W₃TaSe₈ (space group Pmm2), ε_biax = +1.6% in the (010) plane, all other strains zero
functional: rev-vdW-DF2
near-Fermi-level density of states (DOS, window half-width ≈ 0.4 eV): 0.311 states/eV per atom
energy difference ΔE with respect to the unstrained lattice: 6.972 meV/atom
mean in-plane stress σ_∥ (positive = tensile): 3.316 GPa

Ni3CuAl6 (space group P3m1)
functional: DFT-HSE06
near-Fermi-level density of states (DOS, window half-width ≈ 0.2 eV): 0.181 states/eV per atom

AgMn₂Hf₃ (space group P4/mmm)
functional: SevenNet-l3i5 (machine-learned potential)
enthalpy of formation: -0.16 eV/atom

Au3Al (space group Immm)
functional: r2SCAN+rVV10
near-Fermi-level density of states (DOS, window half-width ≈ 0.2 eV): 0.222 states/eV per atom
mean Fermi speed: 9.959 10⁵ m/s

Co₂MnGe (space group Fm3̄m), (001) biaxial strain, ε = +1.5%
functional: DFT-PBEsol
near-Fermi-level density of states (DOS, window half-width ≈ 0.2 eV): 0.325 states/eV per atom
mean Fermi speed: 4.981 10⁵ m/s
degree of spin polarisation around E_F: 95.72 %
largest on-site spin moment: 3.009 μ_B
magnetocrystalline anisotropy per atom (positive favours an easy axis over an easy plane): -0.009 meV/atom
MCA energy density (+ easy axis, − easy plane): -0.131 MJ/m³
experiment: unstrained Co2MnGe (Fm-3m): ordered moment = 3.25 μB (for Mn, XMCD)

KCO₂H (space group Cmcm), (100) biaxial strain, ε = -2%
functional: DFT-HSE06
calculated band-gap energy: 6.26 eV

Sn₆Se₅Te (space group P3̄m1)
functional: vdW-DF-C09
remark: doubtful: it includes the strain energy of another functional's geometry
enthalpy of formation: -0.50 eV/atom

PdRh₂Cu₄Cr (space group P4̄m2)
functional: r2SCAN-L
near-Fermi-level density of states (DOS, window half-width ≈ 0.2 eV): 0.710 states/eV per atom
degree of spin polarisation around E_F: 34.69 %
largest on-site spin moment: 2.320 μ_B

ordered GeS₀.₅Se₁.₅, nanosheet
functional: HSE03
calculated band-gap energy: 0.42 eV

ordered Zn₀.₁₂₅Cd₀.₈₇₅Se₀.₁₂₅Te₀.₈₇₅ (space group Pmm2)
functional: DFT-r2SCAN
m_e*: 0.09 mₑ

Cu₂Ag₂Ni₃ (space group C2/m)
functional: DFT-PBEsol
enthalpy of formation: 0.18 eV/atom

C₅H₅NTe₃ (space group P1̄), (001) biaxial strain, ε = +2.4%
functional: rVV10
V/N: 15.5 Å3/atom

Co₂S (space group Cmcm)
functional: rev-vdW-DF2
enthalpy of formation: -0.28 eV/atom

RbI (space group R3m)
functional: PET-MAD-S 1.6 (machine-learned potential)
V/N: 50.7 Å3/atom
experiment: RbI (Fm-3m): volume = 49.21 Å³/atom (diffraction)

Co₃WMn (space group Cc)
functional: DFT-PBEsol
V/N: 11.5 Å3/atom

Cu9Hg2Ge (space group P4/mmm)
functional: DFT-HSE06
enthalpy of formation: 0.03 eV/atom

MoReSe4, sheet
functional: DFT-r2SCAN
work function φ: 4.42 eV

SnMnGe (space group I4mm), up-up-down-down spin configuration
functional: DFT-r2SCAN
remark: doubtful
ΔE vs. the calculation with initially parallel spins: 89.21 meV per Mn atom

C₅H₅N₃O (space group P1̄), under 8 GPa pressure
functional: vdW-DF3-opt1
V/N: 7.2 Å3/atom
experiment: C5H5N3O (P-1) at ambient pressure: volume = 9.55 Å³/atom (10 K, diffraction)

In₃AgAs₂Te₂ (space group P4̄m2), [001], [100] shear strain component = +2.25%
functional: PET-OMat-S (machine-learned potential)
energy difference ΔE with respect to the unstrained lattice: 1.219 meV/atom
shear stress component: 0.533 GPa

FeV₂Ti (space group Immm)
functional: MACE-MPA-0 (machine-learned potential)
V/N: 13.2 Å3/atom

Y₄SrS₅ (space group R3̄m)
functional: DFT-r2SCAN
V/N: 22.1 Å3/atom

AgCo4Ni3 (space group P3m1), -1.5% biaxial strain in the (0001) plane
functional: DFT-PBEsol
length of lattice vector a: 2.483 Å
lattice parameter c: 16.51 Å
crystallographic density D_x: 9.792 g cm⁻³
⟨d_NN⟩: 2.441 Å
shortest center-to-vertex distance in the Ag coordination polyhedron: 2.483 Å
maximum first-shell Ag–neighbour separation r_max: 2.736 Å

PbCdCs₂ (space group Cmcm)
functional: DFT-PBEsol
length of lattice vector a: 11.95 Å
lattice parameter b: 8.734 Å
lattice parameter c: 6.960 Å
crystallographic density D_x: 5.351 g cm⁻³
⟨d_NN⟩: 3.419 Å

Hf2Sn (space group P63/mmc)
functional: DFT-PBEsol
K_0: 123 GPa

HfCs₂Br₅I (space group I4mm)
functional: DFT-HSE06
calculated minimum vertical band gap: 3.921 eV
direction-averaged hole mass m_h (harmonic mean): 1.036 mₑ

Ni₃Ru₃Ge₂Si₂ (space group Cm), (010) biaxial strain, ε = +1%
functional: DFT-r2SCAN
length of lattice vector a: 12.52 Å
lattice parameter b: 3.800 Å
lattice parameter c: 6.991 Å
crystallographic density D_x: 8.155 g cm⁻³
⟨d_NN⟩: 2.359 Å
shortest center-to-vertex distance in the Ru coordination polyhedron: 2.392 Å

MoLi₆O₆ (space group R3̄)
functional: DFT-r2SCAN
V/N: 9.3 Å3/atom

AgNi8In3 (space group R3m), on the lattice of AgCu8In3
functional: DFT-PBEsol
magnetization M: 0.10 μ_B/atom

HfZnO₃ (space group R3̄), fixed ZnTiO₃ cell
functional: DFT-PBEsol
K_0: 279 GPa

AlNi₄Y₂Si₃ (space group P4̄m2), ε_biax = +1.6% in the (001) plane, all other strains zero
functional: DFT-r2SCAN
energy difference ΔE with respect to the unstrained lattice: 6.989 meV/atom
mean in-plane stress σ_∥ (positive = tensile): 4.688 GPa

Ga₂Ag₃Sr (space group P6/mmm)
functional: DFT-r2SCAN
V/N: 20.9 Å3/atom